- CoCu7 [Fm-3m]: MACE-MPA-0 (machine-learned potential) (remark: not the ground state) lowest optical phonon frequency at Γ (imaginary shown as negative) 109.1 cm⁻¹
- Pb3SnSTe3 [R3m], +2% uniaxial strain along [0001]: r²SCAN volume per atom 32.4 Å³ per atom
- TeO2 [P212121]: rev-vdW-DF2 volume per atom 15.0 Å³ per atom; vs measured: volume = 15.23 Å³/atom (diffraction)
- Al3GaP2As2 [Pmm2], at 4.5 GPa: HSE06 calculated minimum vertical band gap 2.034 eV
- GaCdPt2 [P4/mmm]: PET-OMat-S (machine-learned potential) elastic modulus C44 43.26 GPa, Hill-averaged Poisson ratio 0.390, longitudinal sound velocity vl (polycrystalline) 3.645 km s⁻¹, polycrystalline transverse sound velocity 1.550 km s⁻¹, Debye characteristic temperature from elastic data 205.4 K
- Hg2ZnCdSTe3 [Amm2]: PET-OMat-S (machine-learned potential) volume per atom 32.2 Å³ per atom
- NiMoSi2 [P4/nmm]: HSE06 electronic density of states near the Fermi level (within about 0.2 eV) 0.166 states/eV per atom, shear modulus (VRH average) 127.4 GPa, modulus of elasticity (Hill average) 319.1 GPa, elastic modulus C11 355.7 GPa, elastic modulus C12 167.4 GPa, elastic modulus C13 138.1 GPa
- Pd2CoSc3 [P4/mmm]: PBEsol+DMFT largest paramagnetic-state d-shell local moment at long times 0.308 μB, maximum equal-time d-shell moment 1.440 μB, mass enhancement m*/m 1.263
- PdMn2Hf3 [P4/mmm]: vdW-DF-C09 electronic density of states near the Fermi level (within about 0.2 eV) 0.546 states/eV per atom
- TiSiC2 [P-4m2], -0.5% uniaxial strain along [110]: HSEsol calculated minimum vertical band gap 1.537 eV
- AlAgTe2 [P-4m2]: PET-OMAD-S (machine-learned potential) formation energy per atom -0.26 eV atom⁻¹
- BiInCsH [P3m1]: r²SCAN+D3(BJ)-ATM formation energy per atom -0.36 eV atom⁻¹
- Zr2Ag3Ge [Pmm2]: r²SCAN lowest optical phonon frequency at Γ (imaginary shown as negative) 51.40 cm⁻¹
- AlSc4CuTe8 [P-42m]: PET-OMat-S (machine-learned potential) (remark: without LO-TO splitting) highest optical phonon frequency at Γ 294 cm⁻¹
- CuCa [Cmcm]: BEEF-vdW volume per atom 24.7 Å³ per atom
- Na2FrAsO4 [I-42m]: PBEsol (remark: without LO-TO splitting) highest optical phonon frequency at Γ 762 cm⁻¹